First-principles data

Formula  Symmetry  Case  observed  Theory  Remark  Calculated smallest direct gap [eV]
BaIrGaO6  P312  (11-20) surface, 10.4 Å film  -  HSE06  -  1.012
Ga4NP3(11-20) slab  P3m1  9.2 Å thick film  -  HSE06  -  1.893
Ga6Te2Se3S  Cm  2D sheet, 1L nanosheet  -  HSE06+D3(BJ)  -  2.655
rubidium sodium oxide RbNaO  P4/nmm  (100) slab, 8.1 Å thick film  -  HSE06  -  1.637
cesium lead fluoride Cs2PbF6  P-3m1  (11-20) slab, 12.8 Å thick film  -  r²SCAN+SOC  -  4.131
BiSO(100) slab  I4/mmm  7.8 Å thick film  -  HSE06  -  1.668
aluminum nitride AlN  P4_2/mnm  (110) slab, 13.1 Å thick film  AlN (F-43m): smallest direct gap 5.93 eV (film, spectroscopic ellipsometry)  HSE12s  -  3.854
cadmium mercury sulfide Cd4HgS5  Imm2  (100) slab, 8.3 Å thick film  -  TASK  -  2.573
ZrMo2Se4Te2  Cm  2D sheet, 1L nanosheet  -  r2SCAN  doubtful: the gap is so narrow that the bands may be crossed or inverted  0.353
hafnium tin sulfide HfSn2S6  P-31m  2D sheet, 1L nanosheet  -  HSE06+D3  -  2.130
CdAlSbS(11-20) slab  R3m  6.4 Å thick film  -  PBEsol+D3(BJ)  -  1.176
IrAsTe  P2_13  -  -  HSE06  -  2.041
mercury phosphide HgP2  P4_32_12  (001) slab, 4.9 Å thick film  -  HSE06  -  2.105
barium strontium sulfide Ba2SrS3  -  (100)-oriented slab, ~11 Å thick ({110} of the parent cubic lattice), outermost Ba replaced by Ca  -  r2SCAN  -  2.006
CsIF6  R-3  -  -  r2SCAN  -  4.415
BaMgAsH  P4/nmm  -  -  PBEsol  -  1.442